Computed values

| Compound | Space group | Case | experimental value | Theory | Remark | Cell volume per atom [Å3/atom] |
|---|---|---|---|---|---|---|
| rhombohedral WSnS2Se2 | R3m, no. 160 | - | - | rev-vdW-DF2 | - | 21.6 |
| CsInI3 | R-3 | - | - | SevenNet-l3i5 (machine-learned potential) | - | 49.2 |
| orthorhombic Au4Li3 | Immm, no. 71 | - | - | GGA-PBEsol | - | 15.2 |
| Ag3CoCu6Al2 | Cm | - | - | GGA-PBEsol | - | 13.1 |
| monoclinic BaTiS4 | C2/c, no. 15 | biaxially strained by -1% in the (100) plane | - | MACE-MPA-0 (machine-learned potential) | - | 27.5 |
| PdZn2 | C2/m | - | - | MACE-MPA-0 (machine-learned potential) | - | 14.5 |
| Sc3GeN | Pm-3m | at 12 GPa | - | GGA-PBEsol | - | 14.8 |
| tetragonal MnAu9Cu2 | P4/mmm, no. 123 | at 10 GPa | - | r²SCAN | - | 15.5 |
| rhombohedral La3C2 | R-3m, no. 166 | at 5 GPa | - | PET-MAD-S 1.6 (machine-learned potential) | - | 22.2 |
| cubic BaSrNiSbO6 | F-43m, no. 216 | biaxially strained by +2% in the (001) plane | - | GGA-PBEsol | - | 12.7 |
| hexagonal In2Bi3Sb | P-6m2, no. 187 | - | - | GGA-PBEsol | doubtful: the k-mesh, or the interpolation on it, may be too coarse | 29.1 |
| orthorhombic Nb2Ga3Si | Fddd, no. 70 | - | - | r²SCAN | - | 15.8 |
| orthorhombic Ta2Ir5Fe | Amm2, no. 38 | - | - | GGA-PBEsol | - | 14.3 |
| orthorhombic Co3PtPdNi7 | Fmmm, no. 69 | - | - | GGA-PBEsol | - | 11.2 |
| Heusler TiRu2Si | - | uniaxial [110] strain of -0.5% | - | TM | - | 13.2 |
| monoclinic CoNiAlSi2 | P2/c, no. 13 | - | - | SevenNet-0 (machine-learned potential) | - | 12.7 |
| monoclinic C6HBr2N3O6 | C2, no. 5 | - | volume = 14.61 Å³/atom (296 K, diffraction) | PBEsol+D3 | - | 13.4 |
| V4N | Pm-3m | - | - | MACE-MPA-0 (machine-learned potential) | - | 12.3 |
| Hf2N2O | I4/mmm | - | - | GGA-PBEsol | doubtful | 17.0 |
| cubic IrPb2 | Fm-3m, no. 225 | - | - | BLYP | - | 27.1 |
| tetragonal Sr2HfSnSe6 | P4mm, no. 99 | - | - | optPBE-vdW | - | 30.3 |
| monoclinic YNbSe4 | C2/c, no. 15 | biaxially strained by +1.5% in the (100) plane | - | MACE-MPA-0 (machine-learned potential) | - | 25.6 |
| Pt3Fe3Cu2 | Cmmm | - | - | GGA-PBEsol | - | 13.0 |
| tetragonal Co4RhAl5 | P4/mmm, no. 123 | - | - | r²SCAN | - | 11.7 |